Computed values

We ran EAM (force field) on Mo3Co3Al2 (R32) (remark: without LO-TO splitting) and found that its highest-frequency Γ mode without LO–TO splitting is 311 cm-1.

We ran PET-OMAD-S (machine-learned potential) on ordered In0.5Al3.5NP3 (Pmm2) (remark: without LO-TO splitting) and found that its highest-frequency Γ mode without LO–TO splitting is 561 cm-1.

We ran PBEsol on Ba2Ag4InSi3 (P-4m2) (remark: without LO-TO splitting) and found that its highest-frequency Γ mode without LO–TO splitting is 271 cm-1.

We ran PET-OMat-S (machine-learned potential) on IrGe (P21/c) (remark: without LO-TO splitting) and found that its highest-frequency Γ mode without LO–TO splitting is 274 cm-1.

When C10H8N2S (P-1) (at 4.5 GPa) is calculated with HSE06+D3(BJ) (remark: without LO-TO splitting), the highest-frequency Γ mode without LO–TO splitting is 3299 cm-1.

When TlAsP2Se6 (P21) is calculated with MACE-MPA-0 (machine-learned potential) (remark: without LO-TO splitting), the highest-frequency Γ mode without LO–TO splitting is 471 cm-1.

We ran PBEsol on Pb3S2Te (Immm) (remark: without LO-TO splitting) and found that its highest-frequency Γ mode without LO–TO splitting is 202 cm-1.

We ran PET-MAD-S 1.6 (machine-learned potential) on Ruddlesden–Popper K3Cd2F7 (remark: without LO-TO splitting) and found that its highest-frequency Γ mode without LO–TO splitting is 461 cm-1.

We ran HISS on La2Au6Zn (P-3m1) (remark: without LO-TO splitting) and found that its highest-frequency Γ mode without LO–TO splitting is 179 cm-1.

We ran PBEsol on HfSnMo2O10 (P-1) (remark: without LO-TO splitting) and found that its highest-frequency Γ mode without LO–TO splitting is 968 cm-1.

We ran SevenNet-0 (machine-learned potential) on LaAuIn5 (P4/mmm) (remark: without LO-TO splitting) and found that its highest-frequency Γ mode without LO–TO splitting is 120 cm-1.

When NaHgN3O6 (R3) is calculated with MACE-MPA-0 (machine-learned potential) (remark: without LO-TO splitting), the highest-frequency Γ mode without LO–TO splitting is 1408 cm-1.

When Cr4Co2CAs (P-3m1) is calculated with PBEsol (remark: without LO-TO splitting), the highest-frequency Γ mode without LO–TO splitting is 739 cm-1.

When CdBe3S3Se (Amm2) is calculated with PET-MAD-S 1.6 (machine-learned potential) (remark: without LO-TO splitting), the highest-frequency Γ mode without LO–TO splitting is 580 cm-1.

In experiments on CClN (Pmmn), the highest zone-centre phonon is 2210 cm⁻¹ (polycrystal, 78 K, Raman). When CClN (I4mm) is calculated with HSE06+D3 (remark: without LO-TO splitting), the highest-frequency Γ mode without LO–TO splitting is 2341 cm-1.

We ran SG4 on NaIn3As2Se2 (P-4m2) (remark: without LO-TO splitting) and found that its highest-frequency Γ mode without LO–TO splitting is 229 cm-1.

We ran PBEsol on Zr2CrMnCo2 (Cmcm) (remark: doubtful; without LO-TO splitting) and found that its highest-frequency Γ mode without LO–TO splitting is 301 cm-1.

We ran rVV10 on C22H8S6 (P-1) (remark: without LO-TO splitting) and found that its highest-frequency Γ mode without LO–TO splitting is 3126 cm-1.

When Sr2CuFeO3Se (P4/nmm) is calculated with PET-OMat-S (machine-learned potential) (remark: without LO-TO splitting), the highest-frequency Γ mode without LO–TO splitting is 613 cm-1.

We ran PET-OMat-S (machine-learned potential) on K2GeClBr5 (I4mm) (remark: without LO-TO splitting) and found that its highest-frequency Γ mode without LO–TO splitting is 268 cm-1.

We ran N12 on V3Zn2 (I4/mmm) (remark: without LO-TO splitting) and found that its highest-frequency Γ mode without LO–TO splitting is 286 cm-1.

We ran PET-MAD-S 1.6 (machine-learned potential) on Hf3GeC2 (P63/mmc) (remark: without LO-TO splitting) and found that its highest-frequency Γ mode without LO–TO splitting is 617 cm-1.

We ran PET-OMAD-S (machine-learned potential) on B2 ScCu (Pm-3m) (remark: without LO-TO splitting) and found that its highest-frequency Γ mode without LO–TO splitting is 195 cm-1.

When Li2USe3 (C2/m) is calculated with PBEsol (remark: without LO-TO splitting), the highest-frequency Γ mode without LO–TO splitting is 263 cm-1.